Simulation summary

Ru-Al compound Ru2Al3 (space group I4/mmm), (110)-plane biaxial strain: -1.5% / AM05 / cell volume per atom: 13.2 A^3/atom
GaAlSeS (space group P3m1), (0001)-plane biaxial strain: -2% / PBEsol+D3(BJ) / cell volume per atom: 21.4 A^3/atom
K2AgAuTe2 (space group P-6m2) / HSE06 / stiffness matrix element C44: 9.98 GPa / isotropic Poisson ratio (VRH): 0.264 / longitudinal sound velocity vl (polycrystalline): 2.944 km/s / S-wave velocity of the polycrystalline material: 1.666 km/s / θD^el: 173.3 K
CsCd4P2As (space group P4/mmm) / HSE06 / calculated band-gap energy: 1.11 eV
Ga4Al2BSb7 (space group R3m) / PET-OMAD-S (machine-learned potential) / ΔHf: 0.02 eV per atom
Hf-Zn compound Hf3Zn (space group P4/mmm) / r2SCAN / bulk resistivity at room temperature: 42.8 micro-ohm cm
ZrTiSi (zirconium titanium silicide) (space group I4/mmm) / HSE03 / calculated band-gap energy: 0.00 eV
CsBrF6 (space group R-3m), (11-20)-plane biaxial strain: +1.5% / SG4 / cell volume per atom: 20.7 A^3/atom [observed: unstrained CsBrF6 (R-3): volume 17.48 Å³/atom (diffraction)]
Li2CdI4 (lithium cadmium iodide) (space group C2/m) / LC-ωPBE (remark: without LO-TO splitting) / ω_max(Γ): 322 1/cm
RbNaCdF6 (space group P312) / HSE06 / cell volume per atom: 19.6 A^3/atom
VWCr2 (space group Fm-3m) / SOGGA / electronic density of states near the Fermi level (within about 0.2 eV): 0.542 states/eV per atom / average band velocity magnitude at EF: 5.214 10⁵ m/s
pyrochlore Lu2Ti2O7, at 6 GPa / r2SCAN / cell volume per atom: 11.1 A^3/atom
WZ AlAs, +2.4% uniaxial strain parallel to [0001] / AM05 / E_strained − E_unstrained: 5.266 meV per atom / axial stress under uniaxial loading (tensile positive): 3.081 GPa
Al3B4N7 (space group R3m) / PBEsol / n_avg (long-wavelength limit, mean over directions): 2.211 / birefringence (ne − no): -0.005
Al2PAs (space group C2/m), with the lattice vectors of Ga2PAs / HSE06 / calculated lowest direct bandgap: 1.128 eV
Zr-Ru-Sn compound ZrRu2Sn (space group Fm-3m), (001)-plane biaxial strain: -0.5% / rev-vdW-DF2 / lowest Γ-point phonon frequency excluding acoustic modes (imaginary reported as negative): 182.4 1/cm
Sr2AlO3H (space group I4mm), (110)-plane biaxial strain: +1.5% / HSE06 / calculated lowest direct bandgap: 5.824 eV
Pt-Ag-Cu compound PtAg2Cu3 (space group P2/m) / PBEsol / θD^el: 289.4 K
face-centered tetragonal In, +3% biaxial strain parallel to (100), zero out-of-plane strain / PET-OMat-S (machine-learned potential) / E_strained − E_unstrained: 11.15 meV per atom / average in-plane stress (tensile positive): 1.907 GPa
SnAgGe (tin silver germanide) (space group F-43m) / HSE06 / calculated band-gap energy: 0.00 eV
AgHg2InSe4 (silver mercury indium selenide) (space group I-42m) / LDA / cell volume per atom: 27.7 A^3/atom
La-Pt-Al compound La2PtAl3 (space group R-3m) / r2SCAN-L / electronic density of states near the Fermi level (within about 0.2 eV): 0.529 states/eV per atom
Pd5CdSe (palladium cadmium selenide) (space group P4/mmm), with the lattice vectors of Pd5InSe / PBEsol / electronic density of states near the Fermi level (within about 0.2 eV): 0.281 states/eV per atom
AgCuZn2 (space group Pmmn) / PET-OMat-S (machine-learned potential) / bulk elastic modulus: 97 GPa